1. Hf2ZrTiN4 (space group C2/m), -2% uniaxial strain along [100]: WC calculated E_gap 0.00 eV
2. RbAgF₆ (space group R3̄m, No. 166): LDA mh* (harmonic average over directions) 4.091 m_e
3. InAl₅P₂As₄ (space group Cm, No. 8): r2SCAN volume per atom 22.9 Å3/atom
4. Ta₃B₂ (space group P4/mbm, No. 127), (110) plane strained biaxially by -4.5%: SG4 DOS near EF (about ±0.2 eV) 0.277 states/eV per atom, E_strain 97.57 meV per atom, mean in-plane stress (negative in compression) -29.80 GPa
5. CoPdAu₂In (space group P3m1, No. 156), uniaxial [0001] strain of +2%, laterally clamped: r2SCAN mean nearest-neighbor separation 2.691 Å, shortest Au–neighbor distance in the first coordination shell 2.590 Å, maximum distance from Au to its first-shell neighbors 2.966 Å
6. ZrNH (space group P4₂22, No. 93): RPA@r²SCAN energy relative to the F4̄3m ordering 256.4 meV per atom
7. C₂₈H₃₀O₂S₂ (space group P1̄, No. 2): rVV10 mh* (harmonic average over directions) 2.226 m_e
8. TiIr (space group Pm3̄m, No. 221), external pressure of 8 GPa: r2SCAN reflectance at 589 nm 41.37 %, extinction coefficient k at 589 nm 1.896, optical constant n at 193 nm 1.008
9. YP (space group Fm-3m): LDA volume per atom 21.5 Å3/atom; vs lab value: volume = 22.69 Å³/atom (diffraction)
10. Zr₁₀PdPt (space group C2/m, No. 12): PET-OMAD-S (machine-learned potential) (remark: without LO-TO splitting) ω_max(Γ) 203 cm^-1
11. FeSbTe (space group P2₁/c, No. 14), +2.25% strain applied along the [100] axis: PBEsol electron effective mass 1.68 m_e
12. Ru2BiO6 (space group P-31m), +3% biaxial strain in the (0001) plane: r2SCAN volume per atom 12.7 Å3/atom
13. Zn₃InAlTe₆ (space group R3, No. 146): PBEsol calculated E_gap 1.07 eV
14. LaNiO₃ (space group Imma, No. 74), (001) plane strained biaxially by -1.5%: r2SCAN DOS near EF (about ±0.2 eV) 0.278 states/eV per atom, E_strain 5.222 meV per atom, mean in-plane stress (negative in compression) -4.907 GPa
15. UPtSn (space group P-62m), +1% uniaxial strain along [1-100]: PBEsol lattice parameter a 7.357 Å, length of lattice vector c 4.111 Å, ρ 14.33 g/cm³, mean nearest-neighbor separation 2.854 Å, shortest Sn–neighbor distance in the first coordination shell 2.769 Å, maximum distance from Sn to its first-shell neighbors 2.790 Å
16. TiIrGa₅ (space group P4/mmm, No. 123): PET-OMat-S (machine-learned potential) volume per atom 16.7 Å3/atom
17. Hf₃ZrFe₈ (space group R3m, No. 160): PET-OMat-S (machine-learned potential) bulk modulus K 114 GPa
18. CrMnF₆ (space group R3̄, No. 148): SevenNet-0 (machine-learned potential) (remark: without LO-TO splitting) ω_max(Γ) 416 cm^-1
19. Y2SbTe (space group R-3m): r2SCAN calculated E_gap 0.00 eV
20. Ba2UCuS6 (space group Fm-3m): AM05 calculated E_gap 0.00 eV
21. IrCo₅ (space group P6̄2m, No. 189), +1.2% [11̄00]/[0001] shear strain: LDA total magnetic moment per atom 1.09 Bohr magnetons per atom
22. LuTaO₄ (space group I4₁/a, No. 88): r2SCAN (remark: doubtful) electron effective mass 2.05 m_e
23. RuPdNi2B2 (space group Fmm2), -1.6% biaxial strain in the (010) plane: PBEsol (remark: doubtful: the average over energy may be far from the value at the Fermi level itself, and can even change the other way) DOS near EF (about ±0.2 eV) 0.445 states/eV per atom
24. Ga₄As₃Sb (space group R3m, No. 160): HSE06 calculated lowest direct bandgap 0.362 eV; vs lab value: GaAs0.75Sb0.25 (alloy, F-43m): band gap = 1.08 eV (film, 300 K, photoemission)